First-principles data

Pb6S5 in C2/m by r²SCAN+rVV10 => volumetric mass density 7.78 g/cm3, formation energy with respect to competing phases 100 meV atom⁻¹, atomization energy per atom 3.60 eV/atom, density of states at the Fermi level 0.05 per eV per atom
stannite Cu2BeSnS4 by r²SCAN+rVV10 => volumetric mass density 4.39 g/cm3, formation energy with respect to competing phases 25 meV atom⁻¹, atomization energy per atom 4.11 eV/atom
Sc3CoRu2 in Cmmm by r²SCAN => volumetric mass density 6.81 g/cm3, formation energy with respect to competing phases 9 meV atom⁻¹, atomization energy per atom 5.37 eV/atom, density of states at the Fermi level 0.49 per eV per atom
NaLiAs2S4 in P1 by r²SCAN+rVV10 => volume 21.2 Å³/atom
rutile RhO2 by Meep, on r²SCAN => extinction ratio of the wire-grid polariser at a wavelength of 365 nm 16.6 dB, wire-grid transmittance T at λ = 365 nm 68 %
CaSmGa2Al2 in Imm2 by anisotropic Eliashberg theory in r²SCAN => anisotropic Migdal–Eliashberg critical temperature Tc calculated with r²SCAN 1.7 K
TbFe2Ge2 in I4/mmm by r²SCAN+DMFT at 600 K with a fixed double counting => resistivity change with the assumed scattering rate scaled by 0.1 16 %, κe(600 K) from paramagnetic DMFT 8.2 W/m-K
Ca2Fe2N3 in C2/m by r²SCAN (remark: without scattering by spins) => BTE-calculated b-direction phonon thermal conductivity κph at 300 K in r2SCAN 7.02 W/m-K, κL (avg., isotopically pure, 300 K, r2SCAN-BTE) 7.88 W/m-K
SrCu3Ti4O12 in Im-3 by r²SCAN+U => largest atom-resolved magnetic moment 0.69 μ_B, saturation magnetisation μ_0M_s 0.00 T, magnetic energy difference ΔE = E_other − EFM (lowest-energy other order) -3 meV per magnetic atom
LaMg4Ni (102) surface in Pmma, spin-paired calculation by r²SCAN => work function Φ 3.06 eV
Sm2Pt2O7 in Fd-3m by r²SCAN (remark: 4f moments left out) => net magnetization 0.00 μB/atom
AgHg2InS4 in I-42m by HSE => computed energy band gap 0.87 eV
Sc4In2O in I4/mmm by Boltzmann equation in r²SCAN (remark: without scattering by electrons; metallic, and in good metals electrons carry most of the heat; the lattice part leaves out scattering by electrons, so may be too high) => anisotropy factor κ_lat(max)/κ_lat(min) at T = 300 K from the BTE with the r2SCAN meta-GGA 4.25, lowest directional κL at 300 K (r2SCAN, phonon BTE) 1.99 W/m-K, mean phonon thermal conductivity at 300 K calculated with the r2SCAN functional 6.3 W/m-K
Y4Ni3Zn in Pmm2 by first-order quasi-harmonic phonons in HSE06 (with r²SCAN's k-mesh correction) => V(300 K) from first-order QHA with HSE06 21.18 Å³/atom, fraction of the positive contribution to thermal expansion canceled by modes with negative Grüneisen parameters at 300 K (HSE06) 0.00 %
Fe6Ga2C in P4/mmm by r²SCAN => volumetric mass density 7.72 g/cm3, formation energy with respect to competing phases 105 meV atom⁻¹, atomization energy per atom 4.59 eV/atom, density of states at the Fermi level 0.50 per eV per atom
Pb2Bi2O2S3 in C2/m, temperature: 900, bands: hse06, carriers: electrons, doping: 19 by phonons at Γ and the response to a field (r²SCAN+rVV10) => AMSET input static dielectric constant ε0 54.6, effective polar-optical-phonon (POP) energy 33 meV
VCrB4 in P6/mmm by r²SCAN => largest atom-resolved magnetic moment 2.26 μ_B, saturation magnetisation μ_0M_s 0.00 T, magnitude of the spin polarization at the Fermi level 0.00 %, magnetic energy difference ΔE = E_other − EFM (lowest-energy other order) -17 meV per magnetic atom
Mg5CdS6 in C2/m by AMSET (on r²SCAN's bands) => μn (photodiode) 68.4 cm2/V·s, μh (photodiode) 27.2 cm2/V·s
Ta11W5 in Pm by r²SCAN+rVV10 => incompressibility 236 GPa
Mo3Te3Br in R-3 by r²SCAN+rVV10 => incompressibility 38 GPa
CaCoSi2O6 in C2/c by r²SCAN+U => largest atom-resolved magnetic moment 2.63 μ_B, saturation magnetisation μ_0M_s 0.00 T, magnetic energy difference ΔE = E_other − EFM (lowest-energy other order) -2 meV per magnetic atom [lab value: ordered moment = 3.3 μB (for Co, give or take 0.15, by neutron diffraction, on a powder)]
C15 ScIr2 in Fd-3m by r²SCAN => G 107 GPa, Young's modulus 279 GPa
HgTeSe2 in C2/m by r²SCAN+rVV10 => net magnetization 0.00 μB/atom
Sr2PdHg in Fm-3m, spin-orbit: if heavy by Eliashberg theory (on r²SCAN's linear response, with PBEsol's spin-orbit correction) => isotropic Migdal–Eliashberg critical temperature 0.1 K, r2SCAN superconducting critical temperature from the anisotropic Eliashberg equations with any spin–orbit coupling (SOC) correction applied 0.1 K, λ 0.40, α²F-weighted log-average phonon energy from r2SCAN, including any correction for SOC 6.0 meV, Sommerfeld coefficient γ (r2SCAN, SOC-corrected where applicable) 8.42 mJ/(mol K²), clean-limit London penetration depth (r2SCAN, with any spin-orbit correction) 49 nm